compound & symmetry & case & functional & remark & result & observed \\
\hline
SnSi5C6 & P3m1 & - & DFT (PBEsol) & - & lattice constant a 3.158 angstrom; lattice parameter c 15.57 angstrom; volumetric mass density 4.088 g/cm3; mean nearest-neighbor separation 1.896 angstrom & - \\
anatase-type SnO2 & I41/amd & +2.4% biaxial strain in the (001) plane, other dimensions held & DFT (r2SCAN) & - & wavenumber of the lowest-lying optical phonon at the Brillouin zone centre (negative if imaginary) 143.7 cm⁻¹; ⟨ε∞⟩ 3.937; long-wavelength index of refraction (isotropic average) 1.984 & unstrained SnO2 (rutile, P42/mnm): electronic permittivity = 3.92 (low temperature), refractive index = 1.9968 (tetragonal) \\
Pt3Se10Ti2 & #164 & - & GFN1-xTB (tight binding) & - & density of electronic states g(E) within roughly 0.4 eV on either side of the Fermi level 0.831 states/eV per atom & - \\
CoNi2Si6 & #71 & +3% uniaxial strain along [100], other dimensions held & DFT (PBEsol) & doubtful & ΔE vs. the undeformed cell 10.05 meV/atom & - \\
B1 zinc oxide & - & +2% uniaxial strain along [110], other dimensions held & rigid-ion Morse (force field) & without LO-TO splitting & highest-frequency Γ mode without LO–TO splitting 333 cm⁻¹ & unstrained ZnO (P63mc): highest zone-centre phonon = 551.7 cm⁻¹ (single crystal, 10 K, inelastic neutron scattering) \\
Ge2Si & #119 & -1% biaxial strain in the (110) plane & DFT (PBEsol) & - & V/N 21.7 Å³/atom & - \\
LaAs2FeO6 & R3m & - & DFT (PBEsol) & doubtful & direction-averaged hole mass mh (harmonic mean) 1.091 m0 & - \\
K2NiO2 & #139 & -1.2% biaxial strain in the (001) plane & PW91 & - & wavenumber of the lowest-lying optical phonon at the Brillouin zone centre (negative if imaginary) 93.60 cm⁻¹ & - \\
GeIr2Pd2Si & #156 & - & PET-OMat-S (machine-learned potential) & - & wavenumber of the lowest-lying optical phonon at the Brillouin zone centre (negative if imaginary) 94.56 cm⁻¹ & - \\
HfZrC2 & R-3m & - & DFT-LDA & - & density of electronic states g(E) within roughly 0.2 eV on either side of the Fermi level 0.151 states/eV per atom; Fermi velocity averaged over the Fermi surface 5.863 10⁵ m/s & - \\
Al8Pd4Th & #139 & - & DFT (PBEsol) & - & E_form -0.71 eV/atom & - \\
HfO4Sn & #166 & at 2.5 GPa & PET-MAD-S 1.6 (machine-learned potential) & - & V/N 10.7 Å³/atom & - \\
WS2 & P63/mmc & +3% uniaxial strain along [1-100] & GFN1-xTB (tight binding) & - & ΔE vs. the undeformed cell 8.676 meV/atom; axial stress under uniaxial loading (tensile positive) 5.279 GPa & - \\
AlGa2InO6 & #8 & - & MACE-MPA-0 (machine-learned potential) & without LO-TO splitting & highest-frequency Γ mode without LO–TO splitting 754 cm⁻¹ & - \\
Ge3S2Se2Sn & #6 & +1.6% biaxial strain in the (001) plane & rVV10 & - & lattice constant a 4.534 angstrom; length of lattice vector b 3.983 angstrom; lattice parameter c 11.11 angstrom; volumetric mass density 4.623 g/cm3; mean nearest-neighbor separation 2.539 angstrom; shortest Sn–X distance (X in the first shell) 2.701 angstrom & - \\
Ba2HfO6Pb & #123 & - & DFT (r2SCAN) & - & E_form -2.78 eV/atom & - \\
nickel disilicide (NiSi2) & #225 & at 4 GPa & DFT-LDA & - & density of electronic states g(E) within roughly 0.2 eV on either side of the Fermi level 0.297 states/eV per atom; Fermi velocity averaged over the Fermi surface 6.823 10⁵ m/s & - \\
frankdicksonite (barium fluoride) & - & -3% biaxial strain in the (110) plane & revTPSS & - & wavenumber of the lowest-lying optical phonon at the Brillouin zone centre (negative if imaginary) 184.5 cm⁻¹ & - \\
Pb2SeTe & P4mm & -1% uniaxial strain along [001] & DFT-LDA & doubtful: the k-points may have missed a band edge, or a crossing of bands & theoretical bandgap 0.28 eV & unstrained PbSe0.5Te0.5 (alloy, Fm-3m): band gap = 0.3 eV (300 K, optical gap) \\
Ti2W5 & #69 & - & DFT (PBEsol) & - & lattice constant a 3.144 angstrom; length of lattice vector b 4.485 angstrom; lattice parameter c 31.13 angstrom; volumetric mass density 15.36 g/cm3; mean nearest-neighbor separation 2.714 angstrom; shortest W–X distance (X in the first shell) 2.713 angstrom & - \\
CN3Nb2Ta2 & #139 & -1.5% biaxial strain in the (001) plane & DFT (r2SCAN) & - & theoretical bandgap 0.00 eV & - \\
C2SiTi & #156 & +1.5% biaxial strain in the (0001) plane & DFT (PBEsol) & - & lattice constant a 3.289 angstrom; lattice parameter c 4.944 angstrom; volumetric mass density 3.583 g/cm3; mean nearest-neighbor separation 1.919 angstrom; shortest Si–X distance (X in the first shell) 1.879 angstrom; largest Si–ligand distance in the first coordination shell 1.951 angstrom & - \\
GeNi3PtSi3 & #6 & +1.5% biaxial strain in the (010) plane & DFT (PBEsol) & - & lattice constant a 5.346 angstrom; length of lattice vector b 3.366 angstrom; lattice parameter c 5.817 angstrom; volumetric mass density 8.377 g/cm3; mean nearest-neighbor separation 2.326 angstrom; shortest Ge–X distance (X in the first shell) 2.306 angstrom & - \\
Hg2OI & C2/c & +0.8% uniaxial strain along [100] & DFT-LDA & - & V/N 24.2 Å³/atom & unstrained Hg2OI (C2/c): volume = 25.21 Å³/atom (diffraction) \\